{"formula": "Al₂Co₈NbTi", "sg": "R3m, no. 160", "xc": "PBE+rVV10L", "remark": "doubtful: it includes the strain energy of another functional's geometry", "heat of formation [eV per atom]": -0.22}
{"formula": "As₂BaNiPd", "sg": "I4̄m2, no. 119", "xc": "DFT (PBEsol)", "heat of formation [eV per atom]": -0.68}
{"formula": "hexagonal tungsten bronze NaO₉W₃", "sg": "P6/mmm, no. 191", "xc": "DFT (PBE)", "density of states within about 0.4 eV of the Fermi energy [states/eV per atom]": 0.143}
{"formula": "GaAl3O6", "sg": "Cm", "case": "-1% biaxial strain in the (100) plane", "xc": "DFT (PBE)", "electron effective mass [m0]": 0.35}
{"formula": "NbTe₄W", "case": "sheet", "xc": "DFT (r2SCAN)", "workfunction [eV]": 5.07}
{"formula": "BaCeO2F2", "sg": "R3m", "case": "-0.5% biaxial strain in the (10-10) plane", "xc": "DFT (PBE)", "length of lattice vector c [Å]": 20.76, "volumetric mass density [g/cc]": 5.699, "mean distance to the closest neighbouring atom [Å]": 2.349, "minimum first-shell coordination distance d_min of O [Å]": 2.056, "maximum distance from O to its first-shell neighbors [Å]": 2.928, "perpendicular strain ε_⊥ along the (101̄0) normal [%]": 0.672}
{"formula": "cobalt(II) selenide (CoSe)", "sg": "P6₃/mmc, no. 194", "case": "at 2 GPa", "xc": "DFT (PBEsol)", "atomic volume [Å³ per atom]": 13.8, "lab value": "CoSe (P63/mmc) at ambient pressure: volume 15.12 Å³/atom (diffraction)"}
{"formula": "lithium aluminum selenide (LiAlSe₂)", "sg": "Pna2₁, no. 33", "xc": "DFT-LDA", "harmonic average of the effective mass of holes over crystal directions [m0]": 0.567}
{"formula": "CoNi₂PtSi₄", "sg": "Pm, no. 6", "case": "under biaxial strain of +2.4% in the (001) plane", "xc": "DFT (r2SCAN)", "calculated VBM–CBM gap [eV]": 0.00}
{"formula": "NbSiC2", "sg": "P-4m2", "xc": "DFT (PBE)", "heat of formation [eV per atom]": 0.21}
{"formula": "Ag₂CuNi₃Sn₂", "sg": "Pm, no. 6", "xc": "MACE-MPA-0 (machine-learned potential)", "compression modulus [GPa]": 108}
{"formula": "ordered Ba₁.₅Sr₀.₅OBr₂", "sg": "Cm, no. 8", "case": "using the Ba₃SrO₂I₄ cell parameters", "xc": "DFT (PBE)", "calculated VBM–CBM gap [eV]": 3.19}